First-principles data

Crystal  Space group  Method  Result  experiment
tetragonal PbSr3S4  P4/mmm  hybrid DFT (HSE06)  theoretical smallest direct gap 1.969 eV; reciprocal of the direction-averaged inverse hole effective mass 0.244 mₑ  -
monoclinic InBiS3  P21/m  hybrid DFT (HSE06)  theoretical smallest direct gap 2.344 eV  InBiS3 (Pnma): band gap 1.3 eV (film, 500 nm, optical absorption)